Simulation summary

- La2OSeF2 in R-3m, #166: SevenNet-l3i5 (machine-learned potential) volume 18.6 Å³ per atom
- scheelite-type VLuO4, (110) biaxial strain, ε = -2.4%: hybrid DFT (HSE06) calculated smallest direct gap 4.032 eV; vs measured: unstrained VLuO4 (I41/amd): band gap = 3.8 eV (single crystal)
- Al3Zr5HfN3 in Cm, #8: PET-OMat-S (machine-learned potential) bulk modulus 131 GPa
- Zr3TiBi2P2 in P3m1: r²SCAN+SOC formation energy -1.04 eV per atom
- Ga2PN in Cm, #8: DFT (r2SCAN) density 4.942 g/cm³, mean distance to the nearest neighbour 2.077 Å, lattice constant a 12.96 Å, lattice constant b 3.530 Å, lattice constant c 6.091 Å, β of the conventional cell 117.2 °
- CoFe3MnSc in R3m, #160: DFT (PBEsol) formation energy -0.09 eV per atom
- alpha-Si3N4 in P31c, +6.75% shear strain between [0001] and [11-20]: DFT-LDA calculated band gap 4.28 eV; vs measured: unstrained Si3N4 (P31c): optical gap = 5.6 eV (powder, diffuse reflectance edge)
- D022 Ni3W, under 5 GPa: DFT (PBEsol) volume 11.3 Å³ per atom
- ordered HgBr1.25Cl0.25I0.5 in Fmm2, #42: r²SCAN+D3(BJ) mean distance from Cl to its 2 nearest neighbours 2.538 Å
- GaCuPtMg in F-43m, #216: optPBE-vdW elastic constant C44 58.23 GPa, Poisson's ratio (Hill average) 0.406
- Ir2Ti in Cmmm, #65: DFT (PBEsol) density of states within about 0.2 eV of the Fermi level 0.593 states/eV per atom, shear modulus (Hill average) 148.4 GPa, Young's modulus (Hill average) 381.1 GPa, Poisson's ratio (Hill average) 0.283, longitudinal speed of sound in a polycrystal 5.418 km/s, transverse speed of sound in a polycrystal 2.978 km/s
- ZnCN2 in I-42d, #122, -1% axial strain in the [110] direction: DD-r²SCANH calculated smallest direct gap 6.536 eV
- SnAg2In2Sb in P4mm, #99: hybrid DFT (HSE06) calculated band gap 0.00 eV
- ZnAuLaSb2 in P3m1, #156: PET-OMat-S (machine-learned potential) elastic constant C44 20.31 GPa, Poisson's ratio (Hill average) 0.295, longitudinal speed of sound in a polycrystal 3.301 km/s, transverse speed of sound in a polycrystal 1.781 km/s, elastic Debye temperature 193.8 K
- FeI4 in Cmmm, #65: rVV10 magnetic moment 0.00 μB per atom
- TaRb2Cl6 in Fm-3m, #225: DFT (r2SCAN) density of states within about 0.2 eV of the Fermi level 1.094 states/eV per atom
- InScLu2O in P4/mmm, #123, with the lattice vectors of Y2ScInO: hybrid DFT (HSE06) calculated band gap 0.00 eV
- InCu4Pd in Cmmm, #65: hybrid DFT (HSE06) calculated band gap 0.00 eV
- CdCu2SiSeTe3 in Cm, #8, uniaxial strain ∥ [100]: -3%, transverse dimensions constant: DFT (r2SCAN) lowest optical phonon at the zone centre (negative if imaginary) 42.08 cm⁻¹
- Zr2Ta in P6/mmm, #191: SOGGA bulk modulus 132 GPa
- RbAgSiF6 in P312: DFT (PBEsol) electron effective mass 0.67 electron masses
- CoNbSi in F-43m, #216, +3% axial strain in the [111] direction: hybrid DFT (HSE06) calculated band gap 1.56 eV
- Ru2GeAl in P4/mmm, #123: PET-OMat-S (machine-learned potential) (remark: without LO-TO splitting) highest zone-center phonon 320 cm⁻¹
- K2Te in Fm-3m, +4.5% uniaxial strain along [001]: MN12-SX calculated smallest direct gap 2.179 eV